Computed values

We ran WC on zinc-blende AlP [F-43m] (remark: without LO-TO splitting) and found that its highest phonon wavenumber at q = 0 (without LO–TO splitting) is 435 cm^-1. Experimentally, it has a zone-centre TO phonon of 54.5 meV (zincblende).
We ran PBE+D3 on CsO3Br [R3m] and found that its ΔE_f is -0.72 eV/atom. Experimentally, it has a formation enthalpy of -376 kJ/mol (hexagonal).
We ran DFT-PBEsol on MoWTa [P3m1] and found that its unit-cell edge length a is 4.489 Å, its cell length c is 2.769 Å, its mass density is 15.84 g cm⁻³ and its ⟨d_NN⟩ is 2.741 Å.
We ran DFT (r2SCAN) on AlIrWTi [F-43m] and found that its stiffness matrix element C44 is 113.0 GPa, its polarization-averaged intraband plasma energy is 4.872 eV, its direction-averaged resistivity scaling figure of merit (ρ_0λ) is 8.004 10⁻¹⁶ Ω m², its Voigt-Reuss-Hill Poisson ratio ν_VRH is 0.334, its v_L (polycrystal) is 5.140 km/s and its polycrystalline transverse sound velocity is 2.569 km/s.
We ran DFT (LDA) on Al2InP2N [I-4m2] and found that its hole effective mass m_h* harmonically averaged over directions is 0.198 m_0.
When TaTiN [P3m1] (on the lattice of TiWN) is calculated with DFT (LDA), the average DOS within approximately ±0.2 eV of the Fermi level is 0.257 states/eV per atom and the mean magnitude of the group velocity on the Fermi surface is 3.921 10⁵ m/s.
When AlW2N [P63/mmc] is calculated with PW91, the average DOS within approximately ±0.2 eV of the Fermi level is 0.502 states/eV per atom.
When AlB2-type TiB2 (+2.4% uniaxial strain along [1-100], other dimensions held) is calculated with DFT-PBEsol (remark: without LO-TO splitting), the highest phonon wavenumber at q = 0 (without LO–TO splitting) is 875 cm^-1.
When SnTi2 [P63/mmc] is calculated with DFT-PBE, the volume is 18.4 Å³ per atom. When it is measured, the volume is 17.81 Å³/atom (diffraction).
When WGeSi [Fdd2] (on the lattice of TiGeSi) is calculated with DFT (LDA), the average DOS within approximately ±0.2 eV of the Fermi level is 0.321 states/eV per atom.
When B2NP [P-4m2] is calculated with PBEsol on HSE06 bands + spin-orbit coupling, the μ_h (⊥ c, 300 K) is 263.2 cm²/Vs, the c-axis hole mobility at 300 K is 190.0 cm²/Vs, the μ_h (strain-plane average, 300 K) is 263.2 cm²/Vs and the 300 K hole mobility in the direction normal to the strained plane is 190.0 cm²/Vs.
We ran DFT-PBEsol on rock-salt RbF [Fm-3m] and found that its Voigt-Reuss-Hill Poisson ratio ν_VRH is 0.286, its v_L (polycrystal) is 3.499 km/s, its polycrystalline transverse sound velocity is 1.916 km/s and its Debye temperature (elastic) is 226.8 K. Experimentally, it has a Poisson's ratio of 0.299 (NaCl structure, polycrystal, 298 K, Voigt-Reuss-Hill average of single-crystal constants, from single-crystal elastic constants), a longitudinal speed of sound of 3.416 km/s (rock salt, 295 K, Hill average of single-crystal constants, ultrasonic pulse), a transverse speed of sound of 1.82 km/s (rock salt, polycrystal) and a Debye temperature of 221 K (rocksalt, calorimetric, low-temperature limit).